- Ga₂AlNAs₂ [Imm2, #44], germanium-on-arsenic substitution (GeAs) (next to 4 Ga), 1/10 substitution: LDA (remark: doubtful: it includes the strain energy of another functional's geometry) substitution energy 1.1 eV
- Zr₂CN (110) surface [P4/mmm, #123], 13.8 Å thick layer: PW91 density of states within about 0.2 eV of the Fermi level 0.259 states/eV per atom
- PdNiGeSi (010) surface [P2₁/m, #11], 6.9 Å thick layer: PBE (remark: doubtful: it includes the strain energy of another functional's geometry) surface energy 1.5 J/m²
- Cu₂OSe [P-4m2, #115], -1.6% biaxial strain in the (001) plane, indexed on the ordered cell: PBEsol density of states within about 0.4 eV of the Fermi level 0.414 states/eV per atom
- LaYNb₂O₈ [P2, #3]: PBE mean electron effective mass 1.92 electron masses
- Pb₂SeTe (110) surface [P4mm, #99], 6.3 Å thick layer: LDA calculated smallest direct gap 0.965 eV [experiment: bulk PbSe0.5Te0.5 (alloy, Fm-3m): band gap 0.3 eV (300 K, optical gap)]
- BaCl2 [P-62m], (10-10) surface, 20.8 Å film: TPSS (remark: doubtful: it includes the strain energy of another functional's geometry) surface energy 0.2 J/m²
- monoclinic ZrO2 [P21/c], (010) surface, 13.1 Å film: r2SCAN calculated band gap 2.5 eV [experiment: bulk ZrO2 (P21/c): band gap 5.5 eV]